Simulation summary

At the DFT-PBEsol level, LaLuInF7 [Amm2] shows an atomic volume of 18.0 A^3/atom.
According to DFT-r2SCAN, CaPtAl3 [I4mm] has an atomic volume of 19.6 A^3/atom.
At the DFT-PBEsol level, BAl6P6As [No. 160] shows an atomic volume of 19.5 A^3/atom.
According to DFT-PBEsol, intermetallic TaWNb [No. 38] has an atomic volume of 16.8 A^3/atom.
According to DFT (LDA), W2P3 (tungsten phosphide) [No. 194] has an atomic volume of 15.3 A^3/atom.
According to DFT-PBEsol, Ca2Fe2OS2F2 [No. 139] has an atomic volume of 13.8 A^3/atom.
According to MACE-MPA-0 (machine-learned potential), SrInClBr2 [P21/m] (+1.2% biaxial strain in the (001) plane) has an atomic volume of 37.4 A^3/atom.
According to rVV10, ordered Sn0.5Ge0.5S0.5Se1.5 [No. 156] has an atomic volume of 24.5 A^3/atom.
At the SCAN+rVV10 level, Na4BrF3 [No. 221] shows an atomic volume of 16.3 A^3/atom.
As measured, BaZrO3 (Pm-3m) has a volume of 14.73 Å³/atom (diffraction). At the TM level, cubic perovskite BaZrO3 shows an atomic volume of 14.9 A^3/atom.
According to SevenNet-l3i5 (machine-learned potential), LiYS2 (lithium yttrium sulfide) [No. 141] has an atomic volume of 20.8 A^3/atom.
At the r2SCAN+SOC level, Li2GeSTe2 [P3m1] shows an atomic volume of 22.0 A^3/atom.